DFT results

* MgCd₄Te₅ (I4̄m2): PET-OMat-S (machine-learned potential) (remark: without LO-TO splitting) highest zone-center phonon 257 cm⁻¹
* CdMgTe2 (P3m1): PBE (remark: without LO-TO splitting) highest zone-center phonon 236 cm⁻¹
* NaBiO2 (C2/m): MACE-MPA-0 (machine-learned potential) (remark: without LO-TO splitting) highest zone-center phonon 497 cm⁻¹
* Hg3S2Se (Imm2): Stillinger-Weber (force field) (remark: without LO-TO splitting) highest zone-center phonon 345 cm⁻¹
* MgGdIr₄ (F4̄3m): PET-OMat-S (machine-learned potential) (remark: without LO-TO splitting) highest zone-center phonon 233 cm⁻¹
* CdPbO₂, 2D sheet: LDA (remark: without LO-TO splitting) highest zone-center phonon 519 cm⁻¹
* K3Na2Br5 (I4/mmm): PET-MAD-S 1.6 (machine-learned potential) (remark: without LO-TO splitting) highest zone-center phonon 168 cm⁻¹
* Pb3Ge2Si (P3m1): LDA (remark: without LO-TO splitting) highest zone-center phonon 307 cm⁻¹
* RhCoAl₂ (P4/mmm), uniaxial strain ∥ [100]: +0.75%: RPBE (remark: without LO-TO splitting) highest zone-center phonon 366 cm⁻¹
* calcite-type nickel carbonate: MACE-MPA-0 (machine-learned potential) (remark: without LO-TO splitting) highest zone-center phonon 1341 cm⁻¹
* Pb₂YNbO₆ (Fm3̄m), constrained to the Ba₂YNbO₆ lattice: PBEsol (remark: without LO-TO splitting) highest zone-center phonon 798 cm⁻¹
* Cd2SeS (P-4m2), +1.5% biaxial strain in the (001) plane: Stillinger-Weber (force field) (remark: without LO-TO splitting) highest zone-center phonon 366 cm⁻¹
* PbMgS₂ (R3̄m): PBEsol (remark: without LO-TO splitting) highest zone-center phonon 261 cm⁻¹
* Al₂PAs (R3m): GFN1-xTB (tight binding) (remark: without LO-TO splitting) highest zone-center phonon 393 cm⁻¹
* rutile tin dioxide (P4₂/mnm), under an applied pressure of 4.5 GPa: PET-MAD-S 1.6 (machine-learned potential) (remark: without LO-TO splitting) highest zone-center phonon 786 cm⁻¹; vs measured: SnO2 (rutile (cassiterite), P42/mnm) at ambient pressure: highest zone-centre phonon = 773 cm⁻¹ (Raman)
* Al4SbAs3 (P-43m), +1.5% biaxial strain in the (001) plane, other dimensions held: PET-OMAD-S+D3(BJ) (machine-learned potential) (remark: without LO-TO splitting) highest zone-center phonon 376 cm⁻¹